First-principles data

According to r2SCANh, Ca7ZnMo8O32 in P1 (no spin) has a volume of 12.7 Å³ per atom.
According to HSE06, monoclinic KGeTaO5 in No. 15 has a volume of 13.8 Å³ per atom. In experiments on KGeTaO5 (Pna21), the volume is 15.31 Å³/atom (diffraction).
According to r2SCAN+U, monoclinic Ca2TaMoO6 in No. 14 has a volume of 12.3 Å³ per atom.
At the rev-vdW-DF2 level, trigonal CdI in No. 164 shows a volume of 37.6 Å³ per atom.
According to r²SCAN, monoclinic Ag2Ga2TeSe3 in No. 5 has a volume of 26.3 Å³ per atom.
At the r²SCAN level, BaAl2Se4 in Cccm shows a volume of 29.3 Å³ per atom.
According to r2SCAN+U, AcVO3 in Imma has a volume of 12.6 Å³ per atom.
At the r²SCAN level, trigonal NiCuBi2 in No. 164 shows a volume of 20.3 Å³ per atom.
According to r²SCAN, Ca2Ir2Cu in C2/c has a volume of 20.0 Å³ per atom.
At the r²SCAN level, orthorhombic BiTiNbO6 in No. 33 shows a volume of 12.3 Å³ per atom.
According to HSE06, rhombohedral AlGeTe in No. 166 has a volume of 29.9 Å³ per atom.
At the r²SCAN level, cubic ZrTc in No. 221 shows a volume of 17.6 Å³ per atom.
At the r²SCAN level, orthorhombic CeIrSi2 in No. 63 shows a volume of 18.6 Å³ per atom.
According to PBEsol, Pb7ZnGa16Te16Se16 in P1 has a volume of 28.5 Å³ per atom.
At the r²SCAN level, orthorhombic Y3Ni6Ge5 in No. 71 shows a volume of 15.5 Å³ per atom.
At the r2SCAN+rVV10 level, Tb4P3S in I4/mmm shows a volume of 22.4 Å³ per atom.
At the HSE06 level, monoclinic double perovskite Sr2NiTeO6 shows a volume of 12.4 Å³ per atom. Experiment gives it a volume of 12.33 Å³/atom (diffraction).
At the HSE06 level, orthorhombic ZnAlSbTe in No. 31 shows a volume of 29.2 Å³ per atom.
At the r²SCAN level, hexagonal Nb3VSe6 in No. 182 shows a volume of 20.3 Å³ per atom.
According to r²SCAN, orthorhombic Mo16Ni31Os in No. 42 has a volume of 12.1 Å³ per atom.
At the HSEsol level, triclinic AgSi29N40 in No. 1 shows a volume of 10.4 Å³ per atom.
At the r2SCAN+rVV10 level, tetragonal TlHo5Te4 in No. 87 shows a volume of 28.6 Å³ per atom.
According to r2SCAN+rVV10, CsCl-type scandium antimonide has a volume of 23.4 Å³ per atom. Experimentally, ScSb (Fm-3m) has a volume of 25.05 Å³/atom (diffraction).
At the r²SCAN level, hexagonal Zr5Ga4 in No. 193 shows a volume of 19.4 Å³ per atom.